According to HSE06, MoRh5Ga4 (space group P4/mmm) (remark: doubtful: it includes the strain energy of another functional's geometry) has an energy of formation of -0.76 eV/atom.
According to HSE06, Hg2NCl (space group P6_3/mmc, #194) has an energy of formation of 0.10 eV/atom.
According to SG4, Ir6Hf3Sc2Y (space group Immm, #71) has an energy of formation of -0.88 eV/atom.
According to r²SCAN, La8As5S3 (space group R-3m) has an energy of formation of -2.11 eV/atom.
According to PET-OMat-S (machine-learned potential), GaHg2AgSe3S (space group Cm, #8) has an energy of formation of -0.32 eV/atom.
According to PET-MAD-S 1.6 (machine-learned potential), Cu2AgCa2 (space group C2/c, #15) has an energy of formation of -0.16 eV/atom.
According to MACE-MPA-0 (machine-learned potential), Zn2BaGe2O7 (space group Cmcm, #63) has an energy of formation of -2.03 eV/atom.
At the MACE-MPA-0 (machine-learned potential) level, pyrite-type RhO2 shows an energy of formation of -0.86 eV/atom. Experiment gives RhO2 (P42/mnm) a formation enthalpy of -245 kJ/mol (extrapolated from measurements at 850 to 1,050 K, at 298 K, from a solid-state electrochemical cell's emf).
According to vdW-DF2, FeCo2Ni2 (space group R3m) (remark: doubtful: it includes the strain energy of another functional's geometry) has an energy of formation of 0.07 eV/atom.
At the PBEsol level, NbW3Co2Ni2Ge4 (space group Pm) shows an energy of formation of -0.20 eV/atom.
At the MS-PBEl level, Ta3VMn2Os2 (space group I4mm) (remark: doubtful: it includes the strain energy of another functional's geometry) shows an energy of formation of -0.28 eV/atom.
At the PBEsol level, AlGa5N5P (space group Cm, #8) shows an energy of formation of -0.56 eV/atom.
At the PBEsol level, ordered Ge0.8Si0.2 (space group C2/m, #12) shows an energy of formation of 0.01 eV/atom.
According to PBEsol, Pd4Ti3Sb4 (space group I-42m, #121) has an energy of formation of -0.61 eV/atom.
According to SevenNet-0 (machine-learned potential), GaIn2Rh2La3 (space group Amm2, #38) has an energy of formation of -0.70 eV/atom.
At the BEEF-vdW level, K2In2AsP (space group P-1) (remark: doubtful: it includes the strain energy of another functional's geometry) shows an energy of formation of -0.39 eV/atom.
According to HSE06+D3(BJ), HfPt4S4Se6 (space group C2/m) (remark: doubtful: it includes the strain energy of another functional's geometry) has an energy of formation of -0.72 eV/atom.
According to PET-OMAD-S (machine-learned potential), BiSc8Sb3S4 (space group Fmm2, #42) has an energy of formation of -1.39 eV/atom.
According to optB88-vdW, Al4Ir5W (space group P4/mmm, #123) (remark: doubtful: it includes the strain energy of another functional's geometry) has an energy of formation of -0.76 eV/atom.
According to PET-MAD-S 1.6 (machine-learned potential), Ga2BAs2Sb (space group Imm2, #44) has an energy of formation of -0.17 eV/atom.
At the r²SCAN level, ordered Sn0.5Si0.5O2 (space group Pc, #7) shows an energy of formation of -2.24 eV/atom.
According to r²SCAN, GeCr2VSe6 (space group R3) (remark: doubtful: it includes the strain energy of another functional's geometry) has an energy of formation of -0.64 eV/atom.
At the HSE06 level, TiCdNa2O4 (space group I-4, #82) shows an energy of formation of -2.14 eV/atom.
According to MACE-MPA-0 (machine-learned potential), CdO (space group I4/m, #87) has an energy of formation of -1.08 eV/atom. In experiments on CdO (fcc, Fm-3m), the formation enthalpy is -258.2 kJ/mol, or -1.338 eV/atom (298 K).
According to r2SCAN+D3(BJ)-ATM, HfZrNb2N4 (space group P3m1) has an energy of formation of -1.61 eV/atom.
At the r2SCAN+rVV10 level, a two-dimensional crystal of Sn2NbS6 (space group C2/m, #12) (1L) shows an energy of formation of -0.70 eV/atom.
At the PBEsol+D3(BJ) level, orthorhombic HgO (remark: doubtful: it includes the strain energy of another functional's geometry) shows an energy of formation of -0.37 eV/atom. Measurements on HgO (Pnma) find a formation enthalpy of -90.21 kJ/mol (yellow, 298 K).
According to r²SCAN, Ga4Au3ZnMg2Sr2 (space group Cm, #8) has an energy of formation of -0.58 eV/atom.
At the LAK level, Cr2CaO6 (space group C2/m, #12) (remark: doubtful: it includes the strain energy of another functional's geometry) shows an energy of formation of -2.27 eV/atom.
According to r2SCAN+D3(BJ)-ATM+SOC, CaAuZn3 (space group Cmcm) (remark: doubtful: it includes the strain energy of another functional's geometry) has an energy of formation of -0.41 eV/atom.
According to r2SCAN+rVV10, NiMg2Br6 (space group C2/m, #12) has an energy of formation of -1.57 eV/atom.
According to SCAN+rVV10, In4GaAs4N (space group I4/m) (remark: doubtful: it includes the strain energy of another functional's geometry) has an energy of formation of 0.06 eV/atom.